Calculated properties

MgZn2Te3 in P3m1, on the lattice of MgCd2Te3 | r2SCAN | electron effective mass: 0.11 m_e
tin zirconium selenide SnZrSe4 in I-4, #82 | LDA | electron effective mass: 0.59 m_e
potassium magnesium phosphide KMgP in P4/nmm, #129 | revTPSS | electron effective mass: 0.21 m_e
monoclinic ZrO2 in P21/c, #14, P = 12 GPa | PBE (remark: doubtful) | electron effective mass: 1.76 m_e
CaCN2 in R-3m | PBE | electron effective mass: 0.62 m_e
ordered Sc0.5In0.5N in P4/nmm, #129 | vdW-DF | electron effective mass: 0.34 m_e
gallium yttrium nitride GaYN2 in P-4m2, #115 | WC | electron effective mass: 0.22 m_e
sphalerite ZnSe, P = 1 GPa | PBE+D3(BJ) | electron effective mass: 0.10 m_e [experimental value: ZnSe (zincblende, F-43m) at ambient pressure: electron mass 0.17 m_e (300 K, density-of-states)]
scandium indium aluminum nitride ScInAl2N4 in P4mm, #99 | PBE | electron effective mass: 0.30 m_e
TiSiC2 in P-4m2, #115 | PBEsol | electron effective mass: 0.50 m_e
zinc-blende CuCl in F-43m | PBEsol | electron effective mass: 0.20 m_e [experimental value: electron mass 0.43 m_e (experimental value from a literature table)]
scandium indium aluminum nitride Sc2InAlN4 in R3m, #160 | PBEsol | electron effective mass: 0.43 m_e